First-principles data

Within vdW-DF-cx, TaTi4S6Se4 (space group P3m1) is found to have a calculated bandgap energy of 0.00 eV.

KH (space group Fm-3m) was studied in WC, where its calculated bandgap energy equals 3.30 eV.

Y2ScIrAl3Sn2 (space group Amm2) was studied in HSE06 hybrid DFT, where its calculated bandgap energy equals 0.00 eV.

Within HSE06 hybrid DFT, monoclinic ZrPd₃Ge₂Si₂ (space group No. 6) is found to have a calculated bandgap energy of 0.00 eV.

Within HSE06 hybrid DFT, monoclinic Cs₄BiPO₅ (space group No. 8) is found to have a calculated bandgap energy of 2.70 eV.

cubic Mg₂NiCd (space group No. 225) was studied in r2SCAN-L, where its calculated bandgap energy equals 0.00 eV.

Within BEEF-vdW, ScTaZr6 (space group P-6m2) is found to have a calculated bandgap energy of 0.00 eV.

Within HSE06 hybrid DFT, orthorhombic Sr₄AuCd₃ (space group No. 25) is found to have a calculated bandgap energy of 0.00 eV.

Measurements on ScPO4 (I41/amd) find a band gap of 7.2 eV. Within evGW@r2SCAN, hexagonal ScPO₄ (space group No. 180) is found to have a calculated bandgap energy of 9.46 eV.

Within HSE06 hybrid DFT, Na2PdS2 (space group Cmc21) is found to have a calculated bandgap energy of 2.08 eV.

monoclinic ZnIn₂SnN₄ (space group No. 6) was studied in HSEsol, where its calculated bandgap energy equals 0.52 eV.

monoclinic P₂Te₃ (space group No. 12) was studied in PBEsol+D3(BJ), where its calculated bandgap energy equals 0.00 eV.

Within DFT (PBEsol), hexagonal W₂AlC (space group No. 194) is found to have a calculated bandgap energy of 0.00 eV.

Within HSE06 hybrid DFT, LuOF (space group R-3m) (on the lattice of TbOF) is found to have a calculated bandgap energy of 6.51 eV.

In the lab, NbS2 (phase not stated) shows a band gap of 0 eV (a metal, no gap). Within r2SCAN+D3(BJ), hexagonal NbS₂ (space group No. 194) (input structure in space group P63/mmc) is found to have a calculated bandgap energy of 0.00 eV.

Within HSE06 hybrid DFT, monoclinic V₂Hf₂O₇ (space group No. 12) is found to have a calculated bandgap energy of 2.88 eV.

Within HSEsol, cubic Pt₇Ni (space group No. 225) ([111] axis strained uniaxially by -1%) is found to have a calculated bandgap energy of 0.00 eV.

trigonal Cs₂LiMnI₆ (space group No. 164) was studied in DFT (PBEsol), where its calculated bandgap energy equals 0.00 eV.

Within DFT (PBEsol), NpBr3 (space group P63/m) (+1.6% biaxial strain in the (0001) plane) (remark: doubtful: the gap is so narrow that the bands may be crossed or inverted) is found to have a calculated bandgap energy of 0.08 eV.

As measured, FePd3 (Pm-3m) at ambient pressure has a band gap of 0 eV (a metal, no gap). L12 FePd3 (space group Pm-3m) (at 7.5 GPa) was studied in HSEsol, where its calculated bandgap energy equals 0.00 eV.

monoclinic C₄H₈N₂OS (space group No. 14) (at 4 GPa) was studied in sX-LDA, where its calculated bandgap energy equals 3.52 eV.

Within r2SCAN meta-GGA, AlGeNO2 (space group Imma) (remark: doubtful: the gap is so narrow that the bands may be crossed or inverted) is found to have a calculated bandgap energy of 0.04 eV.

monoclinic ZrTiN₂ (space group No. 5) (ε_biax = -3% in the (010) plane) was studied in HSEsol, where its calculated bandgap energy equals 0.00 eV.

rhombohedral BiFeO₃ (space group No. 161) was studied in r2SCAN+rVV10, where its calculated bandgap energy equals 1.84 eV.

Within rev-vdW-DF2, monoclinic HfTi₂PtSe₈ (space group No. 10) ([100], [010] shear strain component = +2.4%) is found to have a calculated bandgap energy of 0.00 eV.

Within AM05, CoPd2 (space group C2/m) (no spin) is found to have a calculated bandgap energy of 0.00 eV.

In experiments on unstrained WRu (phase not stated), the band gap is 0 eV (a metal, no gap). Within HISS, cubic WRu (space group No. 221) (lattice parameters set to TiRu values) is found to have a calculated bandgap energy of 0.00 eV.

Within r2SCAN meta-GGA, cubic Tm₃PbGe (space group No. 221) is found to have a calculated bandgap energy of 0.00 eV.

Tl2MnSnTe4 (space group I-42m) was studied in DFT (PBEsol) (remark: doubtful: the gap is so narrow that the bands may be crossed or inverted), where its calculated bandgap energy equals 0.14 eV.

In experiments on unstrained Bi2Te3 (R-3m), the band gap is 0.15 eV (300 K). rhombohedral Bi₂Te₃ (space group No. 166) ([0001] axis strained uniaxially by +2.4%) was studied in r2SCAN meta-GGA, where its calculated bandgap energy equals 0.84 eV.

As measured, unstrained Ni (phase not stated) has a band gap of 0 eV (a metal, no gap). hexagonal close-packed Ni ([0001] axis strained uniaxially by -1.5%) was studied in WC, where its calculated bandgap energy equals 0.00 eV.

Within HSE06+D3(BJ), orthorhombic C₄H₃F₂N (space group No. 61) (at 2 GPa) is found to have a calculated bandgap energy of 4.55 eV.